ZnCaAs (space group #12) / PBEsol / mean atomic volume: 22.0 Å³ per atom
Na<sub>4</sub>SiCN<sub>4</sub> (space group #12) / r2SCAN / mean atomic volume: 14.3 Å³ per atom
Na2HgSiS4 (space group I-42m), -3% uniaxial strain along [110] / HISS / mean atomic volume: 23.6 Å³ per atom
PMCA CZTS, biaxially strained by -1.2% in the (001) plane / PET-OMAD-S (machine-learned potential) / mean atomic volume: 19.2 Å³ per atom; vs measured: unstrained Cu2ZnSnS4 (I-4): volume = 20.02 Å³/atom (293 K, diffraction)